Computed values

TlCl in Pm-3m; HSE06+D3; theoretical band gap 2.73 eV [lab value: band gap = 3.2 eV (single crystal, luminescence excitation spectra)]
ZrOS in R-3m, compare: structure; RPBE against the same structure; energy in RPBE above the lower structure in its try's report 34 meV per atom
K2Mg2(CO3)3 in P63/mmc; r2SCAN+rVV10; density 2.74 g/cm³; energy above competing phases 53 meV/atom; cohesive energy 5.49 eV/atom
BiInSe3 in Cmc21; G0W0@r2SCAN (with r2SCAN's spin-orbit coupling added); theoretical least direct gap by G0W0 with spin-orbit coupling 1.56 eV; theoretical excess of the least direct gap over the band gap by G0W0 with spin-orbit coupling 0.13 eV
NaLuO<sub>2</sub> in I4<sub>1</sub>/amd; hybrid DFT (HSE06); theoretical least direct gap 5.62 eV; density 7.41 g/cm³; energy above competing phases 14 meV/atom
CrCo₃NaS₅ in Cm, No. 8; DFT (r2SCAN); theoretical band gap 0.34 eV
CsLa<sub>2</sub>CuSe<sub>4</sub> in Cmcm; DFT (PBE); formation energy -1.59 eV/atom
CaZn<sub>2</sub>N<sub>2</sub> in P-3m1; hybrid DFT (HSE06); volume 12.3 Å³/atom
Li<sub>6</sub>SiS<sub>4</sub>I<sub>2</sub> in P2<sub>1</sub>; DFT (r2SCAN); magnetic moment 0.00 μB/atom
BaZn(BO3)F in P-6; hybrid DFT (HSE06); volume 13.7 Å³/atom [lab value: volume = 13.59 Å³/atom (diffraction)]
Zn<sub>2</sub>SnGeN<sub>4</sub> in I-42m; an optimally tuned hybrid (PBE-based); tuned share of exact exchange at short range 19.8 %; spread of the Wannier function that it's tuned on 1.55 Å²
VRe3B2 in Fmm2; DFT (r2SCAN); density 15.59 g/cm³; energy above competing phases 34 meV/atom; cohesive energy 7.04 eV/atom; states at Fermi level 0.58 per eV per atom
NiPtSi in P-62m; DFT (r2SCAN); formation energy -0.62 eV/atom
Ti3SnC2 MAX phase in P63/mmc; DFT (r2SCAN); formation energy -0.89 eV/atom
Rb<sub>2</sub>AsTe<sub>3</sub> in P2; r2SCAN+rVV10; formation energy -0.66 eV/atom
Mn<sub>3</sub>B<sub>2</sub>O<sub>6</sub> in C2/m; the learned potential PET-OMATPES, at its own relaxed structure and not DFT's; volume in a learned potential, at its own relaxed structure 10.65 Å³ per atom; formation energy in a learned potential, at its own relaxed structures -2.250 eV per atom; energy above rivals in a learned potential, at its own relaxed structures 25 meV per atom [lab value: Mn3B2O6 (Pnnm): volume = 10.35 Å³/atom (diffraction)]
BeP2O6 in C2/c; r2SCAN+rVV10; formation energy -2.50 eV/atom
ZrW2O8 in P-3m1; DFT (r2SCAN); formation energy -2.65 eV/atom
AuSeBr in P21/c; hybrid DFT (HSE06); theoretical least direct gap 1.65 eV
příbramite (CuSbSe<sub>2</sub>); an optimally tuned hybrid with spin-orbit coupling; theoretical band gap 1.18 eV [lab value: band gap = 1.04 eV (powder, diffuse reflectance)]
VO in P6<sub>3</sub>/mmc; PBE+U; density 5.36 g/cm³ [lab value: VO (Fm-3m): density = 5.76 g/cm³ (288 to 298 K)]
V<sub>2</sub>MoO<sub>8</sub> in P1; hybrid DFT (HSE06); theoretical least direct gap 3.97 eV
TlAg2AlS4 in I-4; r2SCAN+rVV10; magnetic moment 0.00 μB/atom
GdTiNbN<sub>4</sub> in Amm2; DFT (r2SCAN); shear modulus 123 GPa; Young's modulus 312 GPa